Simulation summary

ZrSnO₄ (Cmmm) was studied in r2SCAN+rVV10, where its average volume per atom equals 12.4 Å³/atom.
Within r2SCAN+rVV10, Sr₂RhO₃ (Immm) is found to have an average volume per atom of 14.8 Å³/atom.
Within r2SCAN meta-GGA, NaBa₃N (P6₃/mmc) is found to have an average volume per atom of 44.0 Å³/atom.
Within r2SCAN+U, A-site-ordered perovskite YMn₃Al₄O₁₂ is found to have an average volume per atom of 9.2 Å³/atom.
Within r2SCAN+rVV10, ordered In₀.₁₂₅Ga₀.₈₇₅N (Cm) is found to have an average volume per atom of 11.8 Å³/atom.
Within r2SCAN+rVV10, Er₇Au₂Te₂ (C2/m) is found to have an average volume per atom of 26.4 Å³/atom. Experimentally, it has a volume of 26.43 Å³/atom (293 K, diffraction).
Within r2SCAN meta-GGA, BiAl(BO₃)₂ (R3̄) is found to have an average volume per atom of 10.2 Å³/atom.
Within r2SCAN+rVV10, wurtzite cadmium(II) selenide is found to have an average volume per atom of 28.4 Å³/atom. Experimentally, it has a volume of 28.05 Å³/atom (diffraction).
Within r2SCAN meta-GGA, Zn3MoN4 (Pmn21) is found to have an average volume per atom of 12.1 Å³/atom. As measured, it has a volume of 12.33 Å³/atom (295 K, diffraction).
AgAsS (Pca2₁) was studied in r2SCAN+D4, where its average volume per atom equals 20.2 Å³/atom.
Ba₂Ag₂HfSe₅ (C2/m) was studied in r2SCAN+rVV10, where its average volume per atom equals 26.3 Å³/atom.
TiV₆Mo₅ (Cmmm) was studied in r2SCAN+rVV10, where its average volume per atom equals 14.3 Å³/atom.
Within r2SCAN meta-GGA, ε-triiron carbide is found to have an average volume per atom of 10.2 Å³/atom. Experiment gives Fe3C (Pnma) a volume of 9.67 Å³/atom (80 K, diffraction).
Within r2SCAN meta-GGA, Zr₅Pb₃Si (P6₃/mcm) is found to have an average volume per atom of 22.0 Å³/atom.
HgZnTeS (R3m) was studied in HSE06+D3, where its average volume per atom equals 26.1 Å³/atom.
Zn₂Pt₃O₈ (C2/m) was studied in r2SCAN+U, where its average volume per atom equals 11.6 Å³/atom.
Within r2SCAN+U, V2O3 (C2/c) is found to have an average volume per atom of 10.1 Å³/atom. Experimentally, V2O3 (C2/c) has a volume of 10.01 Å³/atom (diffraction).
BaLa₂O₂ (I4/mmm) (NM calculation) was studied in r2SCAN meta-GGA, where its average volume per atom equals 34.8 Å³/atom.
Ho₄Zr₃O₁₂ (P1̄) was studied in r2SCAN meta-GGA, where its average volume per atom equals 13.1 Å³/atom.
Within r2SCAN+rVV10, SrNdAlO₄ (I4mm) is found to have an average volume per atom of 12.2 Å³/atom.
Mo3S3Br (R-3) was studied in r2SCAN meta-GGA, where its average volume per atom equals 19.9 Å³/atom. When it is measured, the volume is 19.46 Å³/atom (diffraction).
LiBa₃N (C2/m) was studied in r2SCAN meta-GGA, where its average volume per atom equals 40.1 Å³/atom.
Ti₃NbC (C2/m) was studied in r2SCAN meta-GGA, where its average volume per atom equals 14.9 Å³/atom.
Sr₄As₂O (I4/mmm) was studied in r2SCAN+rVV10, where its average volume per atom equals 27.1 Å³/atom.